BaSrAg₂P₂ (P3̄m1) (-3.6% biaxial strain in the (0001) plane) was studied in PET-MAD-S 1.6 (machine-learned potential), where its atomic volume equals 24 A^3/atom. La₂ZnAl₃ (R3̄m) was studied in DFT (r2SCAN), where its atomic volume equals 22 A^3/atom. Within mBEEF, K₂CdSnS₄ (I4̄) (at 2 GPa) is found to have an atomic volume of 28 A^3/atom. Within PET-OMAD-S (machine-learned potential), AgAl3As2Te2 (P-4m2) is found to have an atomic volume of 26 A^3/atom. Within DFT (LDA), Zr₄PdAu (P4/mmm) is found to have an atomic volume of 19 A^3/atom. Within SOGGA, Ga₃AlSb₄ (Amm2) (+2.4% uniaxial strain along [001]) is found to have an atomic volume of 29 A^3/atom. Nb₂Zn (P4/nmm) was studied in PET-OMAD-S (machine-learned potential), where its atomic volume equals 17 A^3/atom. Within DFT-PBEsol, WAl₅ (P6₃22) is found to have an atomic volume of 15 A^3/atom. Experimentally, SF6 (C2/m) has a volume of 12.64 Å³/atom (diffraction). Within PBEsol+D3(BJ), bcc SF6 (Im-3m) is found to have an atomic volume of 12 A^3/atom. Within hybrid DFT (HSE06), Hf₂SiN (P6₃/mmc) is found to have an atomic volume of 15 A^3/atom. Within HSEsol, RaMgPH (P3m1) (+0.5% biaxial strain in the (0001) plane) is found to have an atomic volume of 22 A^3/atom. MoVAl₆ (P4/mmm) was studied in DFT (LDA), where its atomic volume equals 14 A^3/atom. InAl3AsSb3 (R3m) was studied in SevenNet-0 (machine-learned potential), where its atomic volume equals 30 A^3/atom. ZrRh2Cu (P4/mmm) was studied in r2SCAN+SOC, where its atomic volume equals 15 A^3/atom. Within DFT-PBEsol, TaNi2Si2 (I4/mmm) is found to have an atomic volume of 13 A^3/atom. Within optB88-vdW, Ca3ZnO4 (Cmmm) (-0.8% uniaxial strain along [001]) is found to have an atomic volume of 13 A^3/atom. Within hybrid DFT (HSE06), CuMnAs (P4/nmm) (-3% biaxial strain in the (001) plane) (remark: not the ground state; doubtful: it relaxed to a cell whose proportions differ from the given one's by over 8%) is found to have an atomic volume of 16 A^3/atom. Experiment gives Ca2SnO4 (Pbam) at ambient pressure a volume of 13.02 Å³/atom (diffraction). Ca₂SnO₄ (Pbam) (at 6 GPa) was studied in DFT (LDA), where its atomic volume equals 12 A^3/atom. Within r2SCAN+D3(BJ)-ATM, Ca₃N₂ (P3̄m1) (-2.4% biaxial strain in the (10-10) plane) is found to have an atomic volume of 17 A^3/atom. Within DFT-PBEsol, InAl2N3 (P3m1) is found to have an atomic volume of 12 A^3/atom. Within PET-OMat-S (machine-learned potential), W₃VC₂N₂ (R3̄m) is found to have an atomic volume of 10 A^3/atom. Within MACE-MPA-0 (machine-learned potential), RuN₂ (Pnnm) is found to have an atomic volume of 9 A^3/atom. Within PET-MAD-S 1.6 (machine-learned potential), K₂NaInI₄ (P2/m) is found to have an atomic volume of 41 A^3/atom. CaAg₂SiSe₄ (I4̄2m) was studied in SevenNet-0 (machine-learned potential), where its atomic volume equals 25 A^3/atom. CsRbH₂I₄ (I422) was studied in DFT-PBEsol, where its atomic volume equals 39 A^3/atom. Within DFT (LDA), HfTiAl4 (F-43m) is found to have an atomic volume of 16 A^3/atom. Within hybrid DFT (HSE06), AuAg₄ (Immm) is found to have an atomic volume of 18 A^3/atom. TiIrRhGa (F4̄3m) was studied in MS0, where its atomic volume equals 14 A^3/atom. Within r2SCAN+rVV10, NaCuHgSnSe₄ (I4̄) (-1.2% biaxial strain in the (110) plane) is found to have an atomic volume of 27 A^3/atom. YZr₂NbO₈ (I4̄) was studied in hybrid DFT (HSE06), where its atomic volume equals 12 A^3/atom. Pb₂SnS₂Te (P3̄m1) (-1.2% uniaxial strain along [0001]) was studied in hybrid DFT (HSE06), where its atomic volume equals 28 A^3/atom. Nb₂VMn₃ (P4/mmm) (+2% biaxial strain in the (110) plane) was studied in DFT (r2SCAN), where its atomic volume equals 14 A^3/atom.